Calculated properties

rSCAN run on PbI2 in Cmce, No. 64, isolated sheet, 3 ML finished: VBM depth below vacuum = 6.46 eV
r2SCAN run on pyrochlore Y2Ge2O7 in Fd-3m, No. 227, Bi atom occupying a Ge lattice site (Bi_Ge), site fraction 1/8 (remark: doubtful: it includes the strain energy of another functional's geometry) finished: substitution energy = 4.11 eV
PBE run on Pb2SeTe in Pmc2_1, No. 26 finished: calculated band gap Eg = 0.00 eV; vs experiment: PbSe0.5Te0.5 (alloy, Fm-3m): band gap = 0.3 eV (300 K, optical gap)
PBE+U run on BaPbTi2O6 in Imm2, No. 44 finished: calculated maximum gap around the Fermi energy = 2.771 eV, calculated highest occupied to lowest unoccupied eigenvalue gap = 2.771 eV
r²SCAN+rVV10 run on TaWMo2S8 in Pmm2, I substituting for S (next to 1 Mo and 2 W), 1 in 16 finished: cell parameter a = 3.233 Å, b = 12.33 Å, c = 5.601 Å, doped-site bond distance d_avg, averaged over the 3 nearest neighbours = 2.755 Å, relative change in volume per atom = 1.310 %
PBEsol run on CoPtGeSi in P21, (100) surface, 14.3 Å film finished: calculated band gap Eg = 0.00 eV
r2SCAN run on Cu4InGa3O8 in P2/m, No. 10, neutral Cu-site vacancy (V_Cu) (site 1 of 2), periodic cell with 32 atoms finished: average nearest-neighbor outward relaxation at the defect site = 0.059 Å, maximum atomic displacement in the host lattice = 0.085 Å
PBEsol run on ScTiCo4 in F-43m, No. 216 finished: density of states within about 0.4 eV of the Fermi energy = 1.328 states/eV per atom, spin polarisation in the vicinity of the Fermi level = -33.30 %, maximum local spin moment = 0.857 μ_B
r2SCAN run on Zr2GeSi3O12 in P2, No. 3 finished: ⟨ε∞⟩ = 2.783, static refractive index n(0) averaged over directions = 1.668
r²SCAN+D3(BJ) run on WAsI in Pm, No. 6, Nb atom occupying a W lattice site (Nb_W) (next to 1 As, 5 I and 2 W), with 12.5% niobium (remark: doubtful: a reported test of magnetic order or of stability may not show what is said of it) finished: cell parameter a = 6.262 Å, b = 3.479 Å, c = 13.22 Å, doped-site bond distance d_avg, averaged over the 8 nearest neighbours = 2.817 Å, relative change in volume per atom = 1.891 %
LDA run on CdMnCl4 in C2/m, No. 12, isolated sheet, 2 ML (remark: doubtful) finished: electron effective mass = 1.01 mₑ
PBE run on TaWN2 in P3m1, (11-20) surface, 4.6 Å film finished: density of states within about 0.2 eV of the Fermi energy = 0.374 states/eV per atom